Within HSE06 hybrid DFT, a thin film exposing the (100) face of Ca4GeS5 (about 9 Å thick (on the ordered crystal's own axes), with Pb for the outermost Ca) is found to have a calculated electronic band gap of 2.42 eV. The (100) face of Be4CdTe5 (I-4m2) (8.1 Å film) was studied in HSE06 hybrid DFT, where its calculated electronic band gap equals 2.06 eV. The (110) surface of Rb2Pt3S4 (Fmmm) (5.5 Å film) was studied in HSE06 hybrid DFT, where its calculated electronic band gap equals 1.10 eV. The (110) face of Ta2Mo3 (P4/mmm) (9.0 Å film) was studied in HSE06 hybrid DFT, where its calculated electronic band gap equals 0.00 eV. Within BLYP, the (110) face of Sr4PbS5 (I4/m) (20.0 Å film) is found to have a calculated electronic band gap of 2.45 eV. Within SCAN+rVV10, MgZnCdHgTe4 (I-4) is found to have a calculated electronic band gap of 0.99 eV. A 2D sheet of ordered MoSe0.5S1.5 (Pm) (2 layers) was studied in HSE06+D3, where its calculated electronic band gap equals 1.71 eV. Measurements on MoSe0.5S1.5 (alloy, P63/mmc) find an optical gap of 1.79 eV (1 layer, photoluminescence). Within HSE06 hybrid DFT, a (11-20) film of Co2NiSi3 (about 8 Å thick ({110} on the underlying cubic axes), with Pd for the outermost Co) is found to have a calculated electronic band gap of 0.00 eV. Within HSE06+D3, a sheet of AsSe2 (C2/m) (3 layers) is found to have a calculated electronic band gap of 1.27 eV. K2MnH6 (Fm-3m) was studied in HSE06 hybrid DFT, where its calculated electronic band gap equals 4.32 eV. Within HSE06+D3(BJ), AgCl4 (C2/m) is found to have a calculated electronic band gap of 0.00 eV. A sheet of P2S3 (Pmn21) (3 layers) was studied in HSE12s, where its calculated electronic band gap equals 3.40 eV. A 2D sheet of ordered Sb2S0.5Te2.5 (Cm) (3 layers) was studied in HSEsol, where its calculated electronic band gap equals 0.29 eV. Within TPSSh, Zn2YIn3Ge2N8 (C2) is found to have a calculated electronic band gap of 1.44 eV. Al5In3Sb4As4 (Cm) was studied in SCAN, where its calculated electronic band gap equals 0.36 eV. A thin film exposing the (010) face of RbCo3O6 (about 13 Å thick (on the ordered crystal's own axes)) was studied in HSE12, where its calculated electronic band gap equals 0.00 eV. MnIrSn (F-43m) was studied in DFT (PBEsol), where its calculated electronic band gap equals 0.00 eV. Pd6InBi2 (P-62m) was studied in HSE06 hybrid DFT, where its calculated electronic band gap equals 0.00 eV. ZrPtPd2 (Cmcm) was studied in r2SCAN meta-GGA, where its calculated electronic band gap equals 0.00 eV. Hf3ZrS4Te4 (Pm) was studied in HSE06+D3(BJ), where its calculated electronic band gap equals 0.00 eV. The (010) face of CaRhZn (Pnma) (13.1 Å film) was studied in HSE06 hybrid DFT, where its calculated electronic band gap equals 0.00 eV. The (100) face of Zr4NiGa (I422) (6.7 Å film) was studied in r2SCAN meta-GGA, where its calculated electronic band gap equals 0.00 eV. Within HSE06 hybrid DFT, Ga3BN2P2 (P3m1) is found to have a calculated electronic band gap of 0.00 eV. The (10-10) face of magnesium germanide (P-62m) (18.5 Å film) was studied in HSE12, where its calculated electronic band gap equals 0.00 eV. Measurements on bulk Mg2Ge (Fm-3m) find a band gap of 0.54 eV (polycrystal). Mg6SSe5 (C2/m) was studied in HSE06 hybrid DFT, where its calculated electronic band gap equals 2.78 eV. Within DFT (PBEsol), the (100) surface of RbCaSb (P4/nmm) (16.0 Å film) is found to have a calculated electronic band gap of 1.15 eV. Within HSE06 hybrid DFT, the (001) face of Bi2SO6 (C2/c) (15.6 Å film) is found to have a calculated electronic band gap of 4.45 eV. Within r2SCAN+D3(BJ), the (100) face of ordered GaP0.2As0.8 (I-4m2) (6.0 Å film) is found to have a calculated electronic band gap of 0.47 eV. Experiment gives GaP0.2As0.8 (alloy, F-43m) a band gap of 1.67 eV (polycrystal, 1e+17 carriers per cm³, 300 K, direct, electroreflectance). Ba3TiAl2O9 (P-3m1) was studied in OFR2, where its calculated electronic band gap equals 0.00 eV. Within DFT-LDA, the (010) face of silver gallium telluride (P2_1/c) (12.2 Å film) is found to have a calculated electronic band gap of 0.97 eV. As measured, bulk AgGaTe2 (chalcopyrite, I-42d) has a band gap of 1.35 eV. The (11-20) face of CdHg2ZnS4 (P3m1) (4.0 Å film) was studied in HSEsol, where its calculated electronic band gap equals 2.76 eV. Within HSE06+D3, a 2D sheet of Hf3Zr2S9Te (Cm) (1 layer) is found to have a calculated electronic band gap of 0.79 eV.